Experimentally, O2Si (C2/c) has a volume of 11.45 Å³/atom (diffraction). Calculations on coesite (O2Si) with r²SCAN yield a mean atomic volume of 11 Å3/atom.

With PBEsol, we obtain for FeRuScZr (F-43m) (-2.25% biaxial strain parallel to (001), zero out-of-plane strain) a D(E) averaged from about 0.2 eV below to about 0.2 eV above E_F of 0.641 states/eV per atom, an average v_F of 4.445 10⁵ m/s, a strain energy E_s of 20.70 meV atom⁻¹ and an avg. in-plane stress (+ = tension) of -10.08 GPa.

Calculations on ScPt2Zn (I4/mmm) with HSE06 yield a Debye temperature from elastic wave velocities of 312.8 K.

Calculations on Ti2CuAl8 (P4/mmm) with r²SCAN yield a phonon-limited basal-plane resistivity at room temperature of 27.05 μΩ cm, a phonon contribution to the c-axis resistivity at room temperature of 32.25 μΩ cm, an EPC constant λ of 0.430 and an electron MFP at room temperature of 5.329 nm.

Calculations on BrH8IN2 (P4mm) with SCAN+rVV10 yield a mean atomic volume of 12 Å3/atom.

With PBEsol+DMFT, we obtain for HfTiW6 (Cmmm) a largest screened d-shell local moment in the paramagnetic phase of 0.090 μ_B, a max. d-shell μ_inst of 1.581 μ_B and a QP mass enhancement of 1.021.

With r²SCAN, we obtain for ZrPd2Ga (P63/mmc) an electrical resistivity at 300 K of 28 μΩ cm.

Calculations on AsIn4Sb3 (Pm-3m) with LDA yield a mean atomic volume of 26 Å3/atom.

Calculations on Na5CuSbAs (R3m) with PBEsol yield a directional harmonic mean hole mass ⟨1/m_h*⟩⁻¹ of 0.439 m_e, a modulus of rigidity (Hill average) of 7.10 GPa, a Hill-averaged Young's modulus of 19.50 GPa, an elastic constant C11 of 46.12 GPa and an elastic constant C12 of 23.09 GPa.

With LDA, we obtain for Ba3C8Sr (C2) a mixing enthalpy with respect to C2/c BaC2 and C2/c SrC2 of 3.376 meV atom⁻¹.

Calculations on Mo3Se3S2Te (P1) (on the lattice of Hf3Se3S2Te) with HSE06 yield a computed minimum direct band gap of 1.106 eV.

Calculations on AuCa2Pd (Amm2) with HSEsol+SOC yield a D(E) averaged from about 0.2 eV below to about 0.2 eV above E_F of 0.363 states/eV per atom and an average v_F of 6.123 10⁵ m/s.

Calculations on Ge2NiSrZn (I4mm) with MACE-MPA-0 (machine-learned potential) yield a heat of formation of -0.4 eV/atom.

Calculations on In3AlSb2As2 (C2) (at 1.5 GPa) with GLLB-SC yield a computed energy gap of 0.7 eV.

Calculations on K2ZnSnSeTe3 (Cm) with HISS yield a computed energy gap of 1.0 eV.

Calculations on CsO2Tl (R3m) with DD-RSH-CAM yield a computed energy gap of 2.7 eV.